Formula  Space group  System  Theory  Result  experiment
BaCu2As2  I4/mmm  Sn substituting for As, 1 in 10  r²SCAN  N(E) within ~0.4 eV of EF 0.403 states/eV per atom  -
3R graphite (C)  -  atomically thin sheet, 3L  rev-vdW-DF2  average nearest-neighbor distance 1.423 angstrom  -
BiSbSe2Te  -  atomically thin sheet  vdW-DF-cx  E_vac − E_VBM 5.70 eV  -
GeSi5(010)  Imm2  slab thickness 11.6 Å, H-passivated  GGA-PBEsol  E_vac − E_VBM 4.55 eV  -
alpha′-Ga2S3(010)  Cc  slab thickness = 13.1 Å  GGA-PBE  average nearest-neighbor distance 2.269 angstrom; separation of the film's two opposite outermost atomic planes 13.01 angstrom; minimum interatomic distance 2.192 angstrom  -
Ge4Si(100)  C2/m  slab thickness 5.7 Å, H-passivated  DFT-LDA  E_vac − E_VBM 4.80 eV  -
HfZr3O8  I-42m  neutral interstitial Zr, 24 atoms per supercell, pure elements as reference  SevenNet-0+D3(BJ) (machine-learned potential)  E_form 3.84 eV  -
In4GaP5(100)  Imm2  slab thickness = 4.1 Å  HSE06@PBE  E_vac − E_VBM 5.84 eV  -
TaNb2N3  Cm  (010) surface, 8.8 Å film  GGA-PBEsol  γ_surf 3.31 J m-2  -
CaMgC2N4(010)  C2/m  slab thickness = 8.6 Å  GGA-PBE  E_vac − E_VBM 4.63 eV  -
ε-InSe  P-6m2  under -2% of biaxial strain in the (0001) plane  PBE+D4  theoretical maximum gap around the Fermi energy 0.674 eV; theoretical ε(lowest unoccupied) − ε(highest occupied) 0.674 eV  unstrained InSe (P-6m2): band gap = 1.31 eV (4 K, near-band-edge photoluminescence peak)
InGaS3  R3c  (11-20) surface, 6.4 Å film  r²SCAN  average nearest-neighbor distance 2.318 angstrom; separation of the film's two opposite outermost atomic planes 5.766 angstrom; minimum interatomic distance 2.196 angstrom  -